Simulation summary

| Compound | Symmetry | Method | Remark | dω_max/dP [cm-1/GPa] | −∂ln ν/∂ln V for the topmost phonon mode | Lowest Grüneisen parameter among modes from 50 cm-1 upward | Bulk modulus of elasticity [GPa] | experimental value |
|---|---|---|---|---|---|---|---|---|
| cubic barium stannate | No. 221 | r2SCAN meta-GGA | - | 9.3 | 2.40 | 1.0 | 158 | bulk modulus 176 GPa (cubic perovskite, powder, 300 K, high-pressure synchrotron x-ray diffraction) |
| As1 Sb1 Sn1 Zn1 | No. 24 | r²SCAN+rVV10 | - | 7.0 | 1.76 | -2.2 | 56 | - |
| Ruddlesden–Popper Sr<sub>4</sub>Ru<sub>3</sub>O<sub>10</sub> | No. 64 | r2SCAN meta-GGA | In frozen waves, with the same functional and other k-points, the mode nearest to the one at 446 cm⁻¹ lies at 422, so that frequency is doubtful | 9.7 | 2.35 | 0.67 | 165 | - |
| vanadium silicide V<sub>6</sub>Si<sub>5</sub> | No. 72 | r2SCAN meta-GGA | - | 4.0 | 1.41 | -0.1 | 179 | - |
| lutetium hafnium oxide Lu<sub>4</sub>Hf<sub>3</sub>O<sub>12</sub> | No. 2 | r2SCAN meta-GGA | - | 4.0 | 0.97 | -0.2 | 180 | - |
| CaAs2O6 | P-31m | r2SCAN meta-GGA | - | 4.8 | 0.77 | 0.29 | 122 | - |
| ordered Sr<sub>0.5</sub>Ca<sub>0.5</sub>Ga<sub>2</sub>O<sub>4</sub> | No. 44 | r2SCAN meta-GGA | - | 4.4 | 0.51 | -0.8 | 92 | - |
| vanadium gallium carbide V<sub>3</sub>GaC<sub>2</sub> | No. 194 | r2SCAN meta-GGA | - | 2.6 | 0.81 | 0.78 | 215 | - |
| B1 Ba1 F2 Ga1 O3 | No. 176 | r2SCAN meta-GGA | - | 5.5 | 0.31 | -0.24 | 72 | - |
| La4 O4 Se3 | No. 38 | r2SCAN meta-GGA | - | 5.7 | 0.97 | 0.2 | 80 | - |
| LaMgSi2 | I41/amd | r2SCAN meta-GGA | - | 6.8 | 1.11 | 1.06 | 74 | - |
| barium bismuth nitride Ba<sub>3</sub>BiN | No. 194 | r²SCAN+rVV10 | - | 8.5 | 0.55 | 0.4 | 29 | - |
| zirconium ruthenium silicide ZrRuSi | No. 189 | r2SCAN meta-GGA | - | 3.8 | 2.01 | 1.33 | 202 | - |
| BaNb4O6 | P4/mmm | r2SCAN meta-GGA | - | 2.5 | 0.88 | -0.59 | 199 | - |
| BaCo2(PO4)2 | R-3 | r²SCAN+U | - | 6.4 | 0.37 | 0.0 | 68 | - |
| intermetallic AuAl | No. 62 | r2SCAN meta-GGA | - | 4.2 | 1.52 | 0.4 | 119 | - |